Simulation summary

Q: What does rev-vdW-DF2 give for the (112̄0) surface plane of rhombohedral ordered AlP₀.₅As₀.₅ (#160) (film thickness 5.9 Å)?
A: The electron affinity (EA) is 5.3 eV.

Task: estimate the PBEsol result for monoclinic TiTaGe₂Si₂ (#5).
Answer: E_f -0.5 eV atom⁻¹

Task: estimate the PBE result for the (110) surface plane of beta-cristobalite SiO₂ (#122) (film thickness 7.1 Å).
Answer: electron affinity (EA) 4.6 eV
When SiO2 (amorphous) is measured, the electron affinity is 0.9 eV (300 K, approximate).

Q: What does PBEsol give for the (001) surface plane of tetragonal TiRuGe (#129) (film thickness 6.1 Å)?
A: The E_surf is 1.1 J/m^2.

Task: estimate the HSE06 result for K2PdCl4 (P4/mmm) (under +0.75% of biaxial strain in the (001) plane) (remark: doubtful).
Answer: calculated max. energy gap near E_F 3.146 eV
Experiment gives unstrained K2PdCl4 (P4/mmm) an optical gap of 1.83 eV (single crystal, 8 K, optical absorption).

Q: What does optB88-vdW give for a sheet of rhombohedral BiSbSeTe₂ (#160) (2 layers thick) (remark: doubtful)?
A: The electron affinity (EA) is 4.8 eV.

Q: What does PBEsol give for orthorhombic ScNbSi₂ (#31) (at a (010) biaxial strain of -2.4%, indices referred to the ordered structure's axes)?
A: The unit-cell edge length a is 3.571 Å, the b lattice parameter is 7.029 Å and the cell length c is 5.005 Å.

Q: What does PET-MAD-S 1.6 (machine-learned potential) give for a neutral Se vacancy in WMoSe2Te2 (P-6m2) (24-atom cell, from the pure elements) (remark: doubtful: it includes the strain energy of another functional's geometry)?
A: The ΔE_f is 4.0 eV.